First-principles data

rSCAN predicts that zinc-blende GaSb in F-43m has a calculated band gap of 0.37 eV. In experiments on it, the band gap is 0.81 eV (zincblende, 4 K).
GLLB-SC predicts that a two-dimensional (2D) nanosheet of monoclinic SnPtS2Se2 in Pm, no. 6 (thickness of 2 layers) has a calculated band gap of 1.39 eV.
HSE06@PBE gives a two-dimensional (2D) nanosheet of monoclinic Bi3SbTe6 in Pm, no. 6 (1-layer) a calculated band gap of 1.36 eV.
LDA gives monoclinic ordered Sn0.25Ge0.625Si0.125 in Pm, no. 6 a calculated band gap of 0.00 eV.
HSE06 gives Li4SSe in R-3m a calculated band gap of 3.90 eV.
HSE06@PBE gives monoclinic Hf2ZrS6 in C2/m, no. 12 a calculated band gap of 1.67 eV.
PBE0@PBE predicts that trigonal HfSSe in P3m1, no. 156 has a calculated band gap of 1.99 eV.
rev-vdW-DF2 predicts that SnBiSbS4 in R3m has a calculated band gap of 0.46 eV.
PBE predicts that R8 germanium(11-20) in R-3, no. 148 (6.2 Å thick hydrogen-passivated film) has a calculated band gap of 1.08 eV.
r2SCAN predicts that monoclinic Hf6Al2CN in C2/m, no. 12 has a calculated band gap of 0.00 eV.
PBE gives hcp copper(0001) (6.2 Å slab) a calculated band gap of 0.00 eV. Experiment gives bulk Cu (phase not stated) a band gap of 0 eV (a metal, no gap).
rSCAN gives wurtzite cadmium(II) sulfide in P63mc, no. 186 a calculated band gap of 1.50 eV. Measurements on it find a band gap of 2.42 eV (wurtzite, at Γ).
PBEsol predicts that wurtzite aluminium nitride(10-10) in P63mc, no. 186 (13.5 Å slab) has a calculated band gap of 2.72 eV. Experimentally, bulk AlN (P63mc) has a band gap of 6.28 eV.
PBEsol gives rhombohedral Ga2O3 (gallia) in R-3, no. 148 a calculated band gap of 2.67 eV. In the lab, Ga2O3 (β) shows a band gap of 4.6 eV (bulk sample, REELS).
PBE+D3(BJ) gives a two-dimensional (2D) nanosheet of 6H-lead diiodide in P3m1, no. 156 (thickness of 3 layers) a calculated band gap of 2.34 eV. In the lab, PbI2 (R-3m) shows a band gap of 2.98 eV (film, 1 layer, scanning tunnelling spectroscopy).
PBE+D3 predicts that alpha-cadmium(II) sulfate(100) (13.2 Å slab) has a calculated band gap of 2.57 eV.